[GFN1-xTB (tight binding)] Ge1 Si3 [P3m1], +2.4% biaxial strain in the (0001) plane, other dimensions held: theoretical E_g^dir = 0.581 eV
[DFT (PBE)] Al1 B2 Ga3 P6 [Cm]: theoretical E_g^dir = 1.453 eV
[GLLB-SC] Al1 Ga2 P3 [P3m1]: theoretical E_g^dir = 3.127 eV
[DFT (PBE)] B1 RbCl, at 0.5 GPa: theoretical E_g^dir = 4.946 eV; vs measured: RbCl (Fm-3m) at ambient pressure: band gap 8.3 eV
[DFT (PBEsol)] SrPbTi2O6 [P4/mmm]: theoretical E_g^dir = 2.056 eV
[r2SCAN meta-GGA] TiS2 [P-3m1], on the lattice of SnS2: theoretical E_g^dir = 0.443 eV
[DFT (PBE)] As1 Nb1 Se8 Tl6 [P-43m], -3% biaxial strain in the (001) plane, other dimensions held: theoretical E_g^dir = 0.834 eV
[PW91] fluorite HfO2: theoretical E_g^dir = 3.845 eV; vs measured: HfO2 (phase not stated): smallest direct gap 5.9 eV
[HSE06@PBE] Ga5 In3 Se8, freestanding sheet, +2% biaxial strain in its plane: theoretical E_g^dir = 2.352 eV
[r2SCAN meta-GGA] Al2 Ba1 O6 Zr1 [Imm2]: theoretical E_g^dir = 3.780 eV
[r2SCAN meta-GGA] Al1 N2 Sc1 [P4/mmm]: theoretical E_g^dir = 1.137 eV
[HSE06@PBE] SnGeSiO6 [Cc]: theoretical E_g^dir = 4.629 eV
[DFT (PBE)] AlN [F-43m]: theoretical E_g^dir = 3.975 eV; vs measured: AlN (F-43m): smallest direct gap 5.93 eV (film, spectroscopic ellipsometry)
[HSE06@PBE] rutile-type ZrO2, -0.5% biaxial strain in the (001) plane: theoretical E_g^dir = 5.630 eV; vs measured: unstrained ZrO2 (monoclinic, P21/c): smallest direct gap 5.3 eV (electron energy loss spectroscopy)
[revPBE] BaI2 [P-62m]: theoretical E_g^dir = 3.024 eV
[GW (G₀W₀@PBE)] ZrTiO4 [P-4m2]: theoretical E_g^dir = 3.903 eV; vs measured: ZrTiO4 (alloy, Pbcn): band gap 3.65 eV (diffuse reflectance at room temperature)
[HSE06@PBE] S1 Se3 Zr2 [C2]: theoretical E_g^dir = 2.699 eV
[HSE06 hybrid DFT] Ga6N5P [Cm]: theoretical E_g^dir = 0.552 eV
[DFT-LDA] Cd2 Mg1 O6 Zn3 [P3m1] (remark: doubtful: the gap is so narrow that the bands may be crossed or inverted): theoretical E_g^dir = 0.084 eV
[DFT-LDA] Ga1 In1 Se2, freestanding sheet, +1.6% uniaxial strain in its plane, at right angles to a shortest lattice vector: theoretical E_g^dir = 1.257 eV
[HSE06@PBE] Ge2 N1 O1 P1 [Cc], +1.2% biaxial strain in the (001) plane: theoretical E_g^dir = 3.361 eV
[AM05] Cu1 Ge1 In1 Se4 [I-4], -1% biaxial strain in the (001) plane: theoretical E_g^dir = 0.675 eV
[GW (G₀W₀@PBEsol)] InGaAl2P4 [Pm], +6.75% shear strain between [001] and [100]: theoretical E_g^dir = 2.122 eV
[PBE+D3(BJ)] C5 Si4 Sn1 [R3m], +1.5% biaxial strain in the (10-10) plane: theoretical E_g^dir = 2.429 eV